DFT results

crystal  symmetry  case  method  result  lab value
ordered Ga$_{0.8}$Al$_{0.2}$As  No. 160  -  HSE06  calculated minimum direct energy gap 1.51 eV  Ga0.8Al0.2As (alloy, F-43m): band gap = 1.76 eV (film, low temperature, -400 mV bias, photocurrent onset)
Cd2 Cu3 O5  No. 65  -  r2SCAN+U  atomic volume 11.6 A^3/atom  -
Bi1 Fe3  No. 194  -  r²SCAN  atomic volume 15.9 A^3/atom  -
Fe2 O9 W2  No. 167  -  r²SCAN  largest local moment 3.86 Bohr magnetons; J$_s$ 0.00 T; ferromagnetic stabilization energy relative to the lowest competing magnetic order -24 meV per magnetic atom  -
Be1 Si1 Sr1  No. 194  (10$\bar{1}$2) facet  r²SCAN  γ$_{surf}$ 0.98 J m-2  -
Be1 F4 Li2  No. 227  -  r²SCAN  calculated energy gap 10.10 eV  -
As2 Au5 Ti2  No. 11  -  PET-MAD, harmonic, on a structure that the potential relaxed and DFT didn't  lowest Γ-point optical phonon frequency from a machine-learned potential (negative if imaginary) 10 cm⁻¹; MLIP highest zone-center phonon frequency without the non-analytical correction 298 cm⁻¹; lowest phonon frequency at cell-doubling wavevectors from a machine-learning potential (negative if imaginary) 5 cm⁻¹; imaginary soft-mode frequency from an ML potential (most negative value, 0 if none) 0 cm⁻¹; maximum phonon frequency (machine-learning potential) 299 cm⁻¹; first moment of the normalised phonon DOS from a machine-learned potential 130 cm⁻¹  -
B1 Y3  No. 63  -  r²SCAN  atomic volume 25.8 A^3/atom  -
Fe5 Sc3 V1  No. 166  -  r²SCAN  E$_f$ -0.15 eV/atom  -
PNTe  Pca21  -  r2SCAN+rVV10  magnetization M 0.00 Bohr magnetons per atom  -
Mo1 O7 Rh1 Ta1  No. 2  -  r2SCAN+rVV10  calculated energy gap 0.83 eV  -
CsBa3PbBi  Pmc21  -  r2SCAN+rVV10  density ρ 5.77 g/cm³; E$_{compound}$ − E$_{competing}$ phases 31 meV/atom; atomisation energy per atom 2.99 eV/atom  -
GdTaO4  P2/c  -  r²SCAN  atomic volume 12.6 A^3/atom  volume = 12.61 Å³/atom (diffraction)
Ag2 O6 Pa1 Sb1  No. 146  (0001) facet  r²SCAN  γ$_{surf}$ 0.22 J m-2  -
C4 Ta3 Ti1  No. 221  -  r²SCAN  atomic volume 10.9 A^3/atom  -
Mn4 Pt1 Rh3  No. 139  -  r2SCAN+rVV10  magnetization M 0.00 Bohr magnetons per atom  -
Be1 Mn1 O3  No. 148  (0001) facet  r2SCAN+U  VBM depth below vacuum 7.46 eV  -
Ca3 N2 Pm3 Sn1 Tl1  No. 166  (11$\bar{2}$0) facet  r2SCAN+rVV10  vacuum work function 2.31 eV  -
K1 Nb1 Se2  No. 160  (11$\bar{2}$0) facet  r2SCAN+rVV10  γ$_{surf}$ 0.60 J m-2  -
Co3 Si5  No. 166  -  r²SCAN  E$_f$ -0.41 eV/atom  -
Ba1 La5 Li1 Mo2 O18 Tc3  No. 1  -  HSE06  largest local moment 1.65 Bohr magnetons; J$_s$ 0.09 T; ferromagnetic stabilization energy relative to the lowest competing magnetic order -198 meV per magnetic atom  -
Cr1 N3 Ta5  No. 8  -  r²SCAN  density ρ 14.29 g/cm³; atomisation energy per atom 7.29 eV/atom; DOS(E$_F$) 0.401 per eV per atom  -
B3 Fe1  No. 11  -  r²SCAN  density ρ 5.05 g/cm³; E$_{compound}$ − E$_{competing}$ phases 54 meV/atom; atomisation energy per atom 5.89 eV/atom; DOS(E$_F$) 0.03 per eV per atom  -
C1 Th1  No. 63  -  r²SCAN  density ρ 10.34 g/cm³; E$_{compound}$ − E$_{competing}$ phases 192 meV/atom; atomisation energy per atom 7.00 eV/atom; DOS(E$_F$) 0.24 per eV per atom  C1 Th1 (Fm-3m): cohesive energy = 1435 kJ/mol (heats of formation); C1 Th1 (cubic, Fm-3m): density = 10.67 g/cm³ (theoretical)